1. Ca<sub>2</sub>Zr<sub>2</sub>N<sub>5</sub> (P4/mmm, #123), lattice fixed to that of Ba<sub>2</sub>Zr<sub>2</sub>N<sub>5</sub>: LDA N(E) within ~0.2 eV of E<sub>F</sub> 0.581 states/eV per atom
2. Co2Pd7 (P-31m): PBEsol+SOC N(E) within ~0.2 eV of E<sub>F</sub> 1.197 states/eV per atom, maximum local spin moment 2.067 μB, max. abs. orbital moment on a single atom 0.104 μB
3. CdAuP (P6<sub>3</sub>/mmc, #194), lattice fixed to that of CaAuP: r²SCAN N(E) within ~0.2 eV of E<sub>F</sub> 0.306 states/eV per atom
4. PtCo<sub>3</sub>Ga<sub>4</sub> (R3, #146): LAK N(E) within ~0.2 eV of E<sub>F</sub> 0.457 states/eV per atom, electron spin polarization in an energy window around E<sub>F</sub> -63.69 %, maximum local spin moment 1.393 μB
5. bismuth monotelluride (BiTe) (Fm-3m, #225): rev-vdW-DF2 N(E) within ~0.2 eV of E<sub>F</sub> 0.800 states/eV per atom, C11 112.2 GPa, C12 18.64 GPa, C44 -0.51 GPa
6. Mg2Pt2Ga (Immm): mBEEF N(E) within ~0.2 eV of E<sub>F</sub> 0.297 states/eV per atom
7. IrCu4Ag (P3m1), +3% uniaxial strain along [11-20]: LDA (remark: doubtful: the average over energy may be far from the value at the Fermi level itself, and can even change the other way) N(E) within ~0.2 eV of E<sub>F</sub> 0.508 states/eV per atom
8. U3Si (I4/mmm), started as C2/m: r²SCAN N(E) within ~0.2 eV of E<sub>F</sub> 1.826 states/eV per atom, E − E(Fmmm) 0.000 meV atom⁻¹
9. Sc<sub>2</sub>Zr<sub>2</sub>Se<sub>3</sub>S<sub>3</sub> (Pm, #6): rev-vdW-DF2 (remark: doubtful) N(E) within ~0.2 eV of E<sub>F</sub> 0.282 states/eV per atom
10. NiCo<sub>6</sub>Ge (P-6m2, #187), -0.75% (0001) biaxial strain: HSE06 (remark: doubtful: the run may have ended in a false, metastable or unconverged electronic or spin state) N(E) within ~0.2 eV of E<sub>F</sub> 0.329 states/eV per atom, electron spin polarization in an energy window around E<sub>F</sub> -28.81 %, maximum local spin moment 2.004 μB
11. ZrMo<sub>7</sub> (P4/mmm, #123): PBEsol N(E) within ~0.2 eV of E<sub>F</sub> 0.516 states/eV per atom
12. TaNi3 (P63/mmc): LDA N(E) within ~0.2 eV of E<sub>F</sub> 0.508 states/eV per atom
13. Cu<sub>4</sub>CdAl (C2/m, #12): r²SCAN N(E) within ~0.2 eV of E<sub>F</sub> 0.251 states/eV per atom
14. Ca<sub>2</sub>NiGe<sub>2</sub> (C2/m, #12): r²SCAN N(E) within ~0.2 eV of E<sub>F</sub> 0.467 states/eV per atom
15. LaPdCuLi (R3m, #160): HSE06 N(E) within ~0.2 eV of E<sub>F</sub> 0.397 states/eV per atom, avg. Fermi velocity v<sub>F</sub> 5.361 10⁵ m/s
16. lanthanum iron oxide (LaFeO<sub>3</sub>) (Pm-3m, #221): LDA N(E) within ~0.2 eV of E<sub>F</sub> 0.522 states/eV per atom, electron spin polarization in an energy window around E<sub>F</sub> -67.85 %, maximum local spin moment 2.265 μB [experimental value: LaFeO3 (orthorhombic perovskite, Pnma): ordered moment = 4.6 μB (for Fe)]
17. Mn3Pt4Cu (P4/mmm): r²SCAN (remark: not the ground state; doubtful: it relaxed to a cell whose proportions differ from the given one's by over 8%) N(E) within ~0.2 eV of E<sub>F</sub> 0.280 states/eV per atom, electron spin polarization in an energy window around E<sub>F</sub> -11.99 %, maximum local spin moment 4.196 μB
18. HgSbAs (P3m1, #156): HSE06 (remark: doubtful: it relaxed to a cell whose proportions differ from the given one's by over 8%) N(E) within ~0.2 eV of E<sub>F</sub> 0.228 states/eV per atom, avg. Fermi velocity v<sub>F</sub> 8.799 10⁵ m/s
19. MoNi<sub>7</sub> (P-6m2, #187): LDA N(E) within ~0.2 eV of E<sub>F</sub> 1.090 states/eV per atom
20. tellurium (Te) (Pm-3m, #221): PBEsol N(E) within ~0.2 eV of E<sub>F</sub> 0.574 states/eV per atom, avg. Fermi velocity v<sub>F</sub> 15.51 10⁵ m/s
21. BaAg2Ge3 (P6/mmm), on the lattice of BaAg2Sn3: HSE06 (remark: doubtful: the k-mesh, or the interpolation on it, may be too coarse) N(E) within ~0.2 eV of E<sub>F</sub> 0.348 states/eV per atom
22. Ni<sub>4</sub>Si (P4/nmm, #129), lattice fixed to that of Pt<sub>4</sub>Si: r²SCAN N(E) within ~0.2 eV of E<sub>F</sub> 1.061 states/eV per atom, electron spin polarization in an energy window around E<sub>F</sub> -62.09 %, maximum local spin moment 0.932 μB
23. CoNi<sub>2</sub>Ga (P4/mmm, #123): r²SCAN N(E) within ~0.2 eV of E<sub>F</sub> 0.582 states/eV per atom, avg. Fermi velocity v<sub>F</sub> 2.850 10⁵ m/s, electron spin polarization in an energy window around E<sub>F</sub> -62.22 %, maximum local spin moment 1.750 μB
24. Au<sub>7</sub>Ni<sub>2</sub> (P-31m, #162), uniaxial strain ε = -1% along [1-100]: PBEsol N(E) within ~0.2 eV of E<sub>F</sub> 0.611 states/eV per atom, E(ε) − E(0) 0.522 meV atom⁻¹, σ<sub>uniaxial</sub> (tensile > 0) -1.055 GPa
25. Ti<sub>6</sub>Ge<sub>2</sub>Si (P-62m, #189): HSE06 N(E) within ~0.2 eV of E<sub>F</sub> 0.384 states/eV per atom, Hill shear modulus 87.70 GPa, Young's modulus (Voigt–Reuss–Hill average) 220.0 GPa, C11 281.5 GPa, C12 87.48 GPa, C13 107.9 GPa
26. Y3AsS (P21/m), on the lattice of Sc3AsS: OFR2 N(E) within ~0.2 eV of E<sub>F</sub> 0.721 states/eV per atom
27. Cs<sub>4</sub>RbKAs<sub>2</sub> (P-6m2, #187): PBEsol N(E) within ~0.2 eV of E<sub>F</sub> 0.327 states/eV per atom
28. La<sub>3</sub>Ni<sub>4</sub>Ga<sub>2</sub> (C2/m, #12), -1.6% (100) biaxial strain: r²SCAN N(E) within ~0.2 eV of E<sub>F</sub> 0.771 states/eV per atom, E(ε) − E(0) 2.501 meV atom⁻¹, ⟨σ<sub>∥</sub>⟩ (tension positive) -1.141 GPa
29. TaW<sub>2</sub>S<sub>4</sub>Se<sub>2</sub> (P3m1, #156), +0.75% (0001) biaxial strain: rev-vdW-DF2 N(E) within ~0.2 eV of E<sub>F</sub> 0.306 states/eV per atom, E(ε) − E(0) 1.486 meV atom⁻¹, ⟨σ<sub>∥</sub>⟩ (tension positive) 1.796 GPa
30. Ag<sub>4</sub>IrCu<sub>3</sub> (C2/m, #12): r²SCAN N(E) within ~0.2 eV of E<sub>F</sub> 0.375 states/eV per atom
31. Ca<sub>2</sub>PdAu<sub>3</sub>In<sub>2</sub> (P3m1, #156), -1% (0001) biaxial strain: TM N(E) within ~0.2 eV of E<sub>F</sub> 0.481 states/eV per atom
32. Ti<sub>3</sub>IrPd<sub>2</sub>Ge<sub>2</sub>Si (Amm2, #38): LDA N(E) within ~0.2 eV of E<sub>F</sub> 0.744 states/eV per atom